First-principles data

Q: What does HSEsol give for an atomically thin sheet of ordered HfPtSe0.5S1.5Te2 (remark: doubtful: the step to a band edge, which was taken from another method's bands, may not hold here)?
A: The calculated bandgap is 0.3 eV.

Task: estimate the PBEsol result for intermetallic LuLa (P-6m2).
Answer: calculated bandgap 0.0 eV

Task: estimate the r2SCAN result for rocksalt lithium hydride.
Answer: calculated bandgap 3.6 eV

Task: estimate the HSE06@PBE result for a (11-20) slab of ordered ZnS0.5Se0.5 (P3m1) (film thickness 7.7 Å).
Answer: calculated bandgap 3.6 eV

Task: estimate the r2SCAN result for Ge2N2O (Cmc21).
Answer: calculated bandgap 3.4 eV

Q: What does PBEsol give for a (100) slab of In2GaAs2Sb (Imm2) (film thickness 4.3 Å)?
A: The calculated bandgap is 1.4 eV.

Q: What does PBE+D3(BJ) give for W2MoS6 (tungsten molybdenum sulfide) (Cm)?
A: The calculated bandgap is 0.8 eV.

Task: estimate the rev-vdW-DF2 result for Hf2TiC3 (hafnium titanium carbide) (I4/mmm).
Answer: calculated bandgap 0.0 eV

Q: What does WC give for ZnSiN2 (P3m1)?
A: The calculated bandgap is 0.8 eV.

Q: What does r2SCAN give for a (001) slab of Cu2Sb-type manganese aluminum germanide (P4/nmm) (film thickness 17.5 Å)?
A: The calculated bandgap is 0.0 eV.
In experiments on bulk MnAlGe (P4/nmm), the band gap is 0 eV (metallic, no gap).

Q: What does HSE03 give for H2NiO2 (P-3m1)?
A: The calculated bandgap is 4.5 eV.
As measured, H2NiO2 (P-3m1) has an optical gap of 3.7 eV (approximate, p-type, discharged electrode material, optical absorption).

Q: What does PW91 give for cubic germanium telluride (Fm-3m)?
A: The calculated bandgap is 0.2 eV.
As measured, GeTe (R3m) has an optical gap of 0.8 eV (crystalline, approximate absorption edge, probably Burstein-shifted above the true gap).

Task: estimate the r2SCAN result for a (100) slab of YAlSi (yttrium aluminum silicide) (Cmcm) (film thickness 8.0 Å).
Answer: calculated bandgap 0.0 eV

Q: What does HSE03 give for a (010) slab of SnS (tin monosulfide) (Pnma) (film thickness 4.0 Å)?
A: The calculated bandgap is 1.7 eV.
Experiment gives bulk SnS (Pnma) a band gap of 1.08 eV (300 K, optical absorption).

Task: estimate the PBE result for a (11-20) slab of ordered Hg0.5Zn0.5S (P3m1) (film thickness 5.9 Å).
Answer: calculated bandgap 1.8 eV

Q: What does HSE03 give for an atomically thin sheet of TiPS3 (R-3) (1L)?
A: The calculated bandgap is 0.0 eV.

Task: estimate the rSCAN result for intermetallic AuAg9In2 (Cmmm).
Answer: calculated bandgap 0.0 eV

Q: What does PBE give for a (010) slab of TiSi (titanium monosilicide) (Cmmm) (film thickness 4.2 Å)?
A: The calculated bandgap is 0.0 eV.
In experiments on bulk TiSi (Pnma), the band gap is 0 eV (metallic, no gap).

Q: What does HSE06@PBE give for an atomically thin sheet of WS2 (tungsten disulfide) (P63/mmc) (1L)?
A: The calculated bandgap is 2.5 eV.
As measured, WS2 (monolayer, P63/mmc) has a band gap of 2.41 eV (monolayer, 20 K, reflectance contrast spectroscopy).

Task: estimate the PBEsol result for cubic cesium cadmium chloride.
Answer: calculated bandgap 1.7 eV
Experimentally, CsCdCl3 (P63/mmc) has an optical gap of 4.75 eV (optical absorption).

Task: estimate the r2SCAN result for the (110) surface of W (Im-3m) (4.5 Å film).
Answer: calculated bandgap 0.0 eV
In the lab, bulk W (Im-3m) shows a band gap of 0 eV (a metal, no gap).

Task: estimate the HSE06@PBE result for Sr2ZrHfO6 (I4/m).
Answer: calculated bandgap 5.8 eV

Q: What does PBE give for HfZrSi2O8 (I-4)?
A: The calculated bandgap is 4.3 eV.

Task: estimate the HSE06 result for a (110) slab of tiemannite (mercury selenide) (film thickness 15.5 Å).
Answer: calculated bandgap 0.7 eV
In experiments on bulk HgSe (F-43m), the band gap is 0.0 eV (zero-gap material).

Task: estimate the PBE result for an atomically thin sheet of WSeTe (P63mc) (1L).
Answer: calculated bandgap 1.3 eV

Q: What does mBJ give for Hg4SnGeSe8 (C2)?
A: The calculated bandgap is 1.1 eV.

Task: estimate the HSE06+D3(BJ) result for a (11-20) slab of ordered Hg0.5Zn0.5Se0.5Te0.5 (P3m1) (film thickness 6.5 Å).
Answer: calculated bandgap 2.1 eV

Q: What does r2SCAN give for WMoIrCo4Cu (Pm)?
A: The calculated bandgap is 0.0 eV.

Task: estimate the PBE0@PBE result for the (11-20) surface of CaCd2As2 (P-3m1) (8.9 Å film).
Answer: calculated bandgap 1.5 eV

Q: What does HSE06@PBE give for wurtzite boron nitride?
A: The calculated bandgap is 6.6 eV.
As measured, BN (phase not stated) has a band gap of 6.4 eV (300 K, indirect).

Task: estimate the HSEsol result for a (11-20) slab of Pb2SnS2Se (P3m1) (film thickness 8.5 Å).
Answer: calculated bandgap 1.6 eV

Task: estimate the HSE06 result for a (010) slab of PdSeS (P21/c) (film thickness 11.4 Å).
Answer: calculated bandgap 0.3 eV
Experimentally, bulk PdSeS (alloy, Pbca) has a band gap of 0.65 eV.